{"compound": "In2Ga3As4Bi", "space_group": "F222", "method": "DFT (PBEsol)", "mean atomic volume [Å^3/atom]": 26.7}
{"compound": "padmaite (PdBiSe)", "system": "Ni_Pd defect, site fraction 1/8", "method": "DFT (r2SCAN)", "unit-cell edge length a [Å]": 6.464, "doped-site bond distance d_avg, averaged over the 6 nearest neighbours [Å]": 2.591, "per-atom volume change ΔV/V0 [%]": -1.527}
{"compound": "intermetallic NiCuZnAl", "space_group": "P4mm", "system": "(110) surface, 4.1 Å thick film", "method": "HISS", "calculated energy gap [eV]": 0.00}
{"compound": "intermetallic Ti3Cu4Al2", "space_group": "P-3m1", "system": "(11-20) surface, 6.4 Å thick film", "method": "hybrid DFT (HSE06)", "calculated energy gap [eV]": 0.00}
{"compound": "ordered Ge1.5Si3.5C", "space_group": "P3m1", "system": "neutral C_Si defect (site 1 of 7), 48 atoms/cell", "method": "DFT (PBEsol)", "density of states N(E) averaged over approximately EF ± 0.4 eV [states/eV per atom]": 0.120}
{"compound": "lanthanum yttrium bismuth antimonide La4Y4Bi3Sb", "space_group": "I4mm", "method": "DFT (PBEsol)", "calculated energy gap [eV]": 0.00}
{"compound": "zirconium niobium carbide Zr2Nb2C3", "space_group": "C2/m", "system": "(001) surface, 5.3 Å thick film", "method": "MS-PBEl", "density of states N(E) averaged over approximately EF ± 0.2 eV [states/eV per atom]": 0.667}
{"compound": "AgPdAu2Sn16", "space_group": "P2", "method": "rMS-RPBEl", "density of states N(E) averaged over approximately EF ± 0.4 eV [states/eV per atom]": 0.411}
{"compound": "niobium iridium aluminum silicide Nb2Ir6Al3Si", "space_group": "I4mm", "method": "DFT (r2SCAN)", "E_form [eV atom⁻¹]": -0.90}
{"compound": "lithium palladium iodide Li2PdI6", "space_group": "P-31m", "system": "freestanding sheet, 1-layer", "method": "DFT-LDA", "calculated energy gap [eV]": 0.84}
{"compound": "intermetallic Ru2CoNi2Al5", "space_group": "P4/mmm", "system": "(110) surface, 4.2 Å thick film", "method": "DFT (r2SCAN)", "average nearest-neighbor distance [Å]": 2.469, "distance between the top and bottom atomic planes of the slab [Å]": 2.278, "minimum atomic pair distance r_min [Å]": 2.432}
{"compound": "intermetallic Pt2Ni", "space_group": "I4/mmm", "system": "(001) surface, 11.0 Å thick film", "method": "DFT (PBEsol)", "surface formation energy [J/m2]": 2.05}
{"compound": "iron silicide FeSi2", "space_group": "Fm-3m", "system": "(110) surface, 3.8 Å thick film", "observed": "FeSi2 (Cmce): work function 4.7 eV (film, ultraviolet photoelectron spectroscopy)", "method": "r²SCAN+rVV10", "workfunction [eV]": 4.76}
{"compound": "titanium chromium nitride Ti3CrN4", "space_group": "Pmmm", "system": "neutral V_Ti defect (site 2 of 2), 32-atom host supercell, chemical potentials taken from the elemental phases", "method": "PET-OMat-S (machine-learned potential)", "formation enthalpy [eV]": 2.77}
{"compound": "intermetallic ZrAuGa", "space_group": "F-43m", "system": "(110) surface, 17.6 Å thick film", "method": "MS0", "calculated energy gap [eV]": 0.00}
{"compound": "magnesium nickel oxide Mg4NiO5", "space_group": "C2/m", "method": "vdW-DF-cx", "me* [m₀]": 2.62}
{"compound": "magnesium yttrium platinum silicide Mg3Y3PtSi2", "space_group": "P-62m", "system": "(10-10) surface, 18.6 Å thick film", "method": "SCAN+rVV10", "workfunction [eV]": 3.00}
{"compound": "intermetallic TaPt5", "space_group": "Cmmm", "system": "(010) surface, 11.8 Å thick film", "method": "EV93", "density of states N(E) averaged over approximately EF ± 0.2 eV [states/eV per atom]": 0.707}
{"compound": "CaB2N4H16", "space_group": "C2/m", "system": "neutral B_N defect, 69-atom host supercell, chemical potentials taken from the elemental phases", "method": "HSE06+D3(BJ)", "remark": "doubtful: it includes the strain energy of another functional's geometry", "formation enthalpy [eV]": 0.32}
{"compound": "WAs2", "space_group": "Cmc21", "system": "(010) surface, 5.9 Å film", "method": "DFT-LDA", "calculated energy gap [eV]": 0.00}
{"compound": "HfBiTe", "space_group": "R-3m", "method": "r²SCAN+D3(BJ)", "mean atomic volume [Å^3/atom]": 29.6}
{"compound": "TiMn2Ga3", "space_group": "Cmmm", "method": "DFT (PBEsol)", "lowest zone-center optical phonon frequency (negative if imaginary) [cm-1]": 142.7}
{"compound": "intermetallic TiNiCu2", "system": "(010) slab, thickness: approx. 8 Å, indexing: ordered cell, substitution: Ag for outermost Cu", "method": "DFT (PBEsol)", "density of states N(E) averaged over approximately EF ± 0.2 eV [states/eV per atom]": 0.789}
{"compound": "ZrSe2", "space_group": "Pca21", "system": "(100) surface, 10.0 Å film", "observed": "bulk ZrSe2 (P-3m1): smallest direct gap 1.61 eV", "method": "DFT (PBEsol)", "calculated minimum direct band gap [eV]": 0.920}